DFT results

When Cd2Zn2SeTe3 (Amm2, #38) is calculated with MACE-MPA-0 (machine-learned potential), the mean atomic volume is 31.5 Å³ per atom.

We ran PET-OMAD-S (machine-learned potential) on Al5PtMoNb (Pmm2, #25) and found that its mean atomic volume is 15.2 Å³ per atom.

When Zn3HgSTe3 (R3m, #160) (+0.75% (0001) biaxial strain) is calculated with PBEsol, the mean atomic volume is 27.5 Å³ per atom.

When MnCoZn2 (I4/mmm) is calculated with r²SCAN, the mean atomic volume is 12.8 Å³ per atom.

We ran PBEsol on TaNi2LuO6 (R3, #146) and found that its mean atomic volume is 11.0 Å³ per atom.

We ran r2SCAN+rVV10 on C10H24N2NiO6 (C2, #5) (P = 4 GPa) and found that its mean atomic volume is 7.1 Å³ per atom. Measurements on C10H24N2NiO6 (C2) at ambient pressure find a volume of 8.98 Å³/atom (293 K, diffraction).

We ran optB88-vdW on InYOS2 (P4/nmm, #129) and found that its mean atomic volume is 19.7 Å³ per atom.

When PbSi5 (Fmm2, #42) ([100] axis strained uniaxially by -2%) is calculated with PBEsol, the mean atomic volume is 23.9 Å³ per atom.

We ran PBEsol on Li2BaSiS3Se (P1, #1) (remark: doubtful: it relaxed to a cell whose proportions differ from the given one's by over 8%) and found that its mean atomic volume is 22.2 Å³ per atom.

We ran PET-OMat-S (machine-learned potential) on tetragonal MoGe2 (-2.4% (100) biaxial strain) and found that its mean atomic volume is 14.9 Å³ per atom. As measured, unstrained MoGe2 (Pnma) has a volume of 15.65 Å³/atom (diffraction).

When SnInAg (R3m, #160) is calculated with PET-OMAD-S (machine-learned potential) (remark: doubtful: it relaxed to a cell whose proportions differ from the given one's by over 8%), the mean atomic volume is 22.5 Å³ per atom.

We ran PBEsol on Ti2WCo3AlGe2 (Pm) and found that its mean atomic volume is 13.3 Å³ per atom.

When AgCNSe (Pnnm) is calculated with HSE06, the mean atomic volume is 24.2 Å³ per atom.

When NbZr2HfO8 (I4/mmm, #139) is calculated with r²SCAN, the mean atomic volume is 10.7 Å³ per atom.

When C6H8O2 (C2/c, #15) (P = 2 GPa) is calculated with r2SCAN+rVV10, the mean atomic volume is 7.7 Å³ per atom. Experimentally, C6H8O2 (C2/c) at ambient pressure has a volume of 9.31 Å³/atom (150 K, diffraction).

When Ga4Te2SeS (R3m, #160) is calculated with r2SCAN+rVV10, the mean atomic volume is 26.6 Å³ per atom.